Calculated properties

r²SCAN run on ZrVN2 (Imm2) finished: magnetic moment = 0.25 μB/atom
HSE06 run on MgCr2O4 (No. 141), ε_biax = +3% in the (001) plane finished: magnetic moment = 0.00 μB/atom
r²SCAN run on Pb2FeBiO6 (No. 225), P = 5 GPa (remark: not the ground state) finished: magnetic moment = 0.32 μB/atom
PBE run on Hf3CoAu5 (No. 148) finished: magnetic moment = 0.16 μB/atom
PBEsol run on sarcopside-type Ni3P2O8, +3% uniaxial deformation along [010], cell otherwise fixed finished: magnetic moment = 0.46 μB/atom
PBEsol run on Co6PtNi (No. 187), uniaxially strained by -1% along [11-20] finished: magnetic moment = 1.35 μB/atom
PBE run on Fe9Co7 (No. 221), uniaxially strained by -0.8% along [110] finished: magnetic moment = 2.29 μB/atom
PBE run on calcite-type FeBO3 (No. 167) (remark: not the ground state) finished: magnetic moment = 1.00 μB/atom
r²SCAN run on MgNi2B2O6 (Pnnm) finished: magnetic moment = 0.00 μB/atom
PBE run on MgV3Sn (No. 166) finished: magnetic moment = 0.00 μB/atom
AM05 run on MgCu2O3 (No. 36) finished: magnetic moment = 0.00 μB/atom
PBEsol run on Fe8Co5Ni3 (No. 10), ε_biax = +1.6% in the (001) plane finished: magnetic moment = 2.05 μB/atom
PBE+D3(BJ) run on MoReS2Se2 (P3m1) finished: magnetic moment = 0.03 μB/atom
LDA run on orthorhombic LiCuVO4, ε_biax = -3% in the (010) plane (remark: doubtful: the cell isn't fully relaxed) finished: magnetic moment = 0.00 μB/atom; vs experiment: unstrained LiCuVO4 (Imma): saturation moment per atom 0.1643 μB (single crystal, in a saturating field, along c, 1.3 K, pulsed-field magnetisation)
rVV10 run on CuH4CoO4 (No. 2), uniaxially strained by +1.6% along [100] finished: magnetic moment = 0.40 μB/atom
PBEsol run on NbWCo4 (No. 216) finished: magnetic moment = 0.14 μB/atom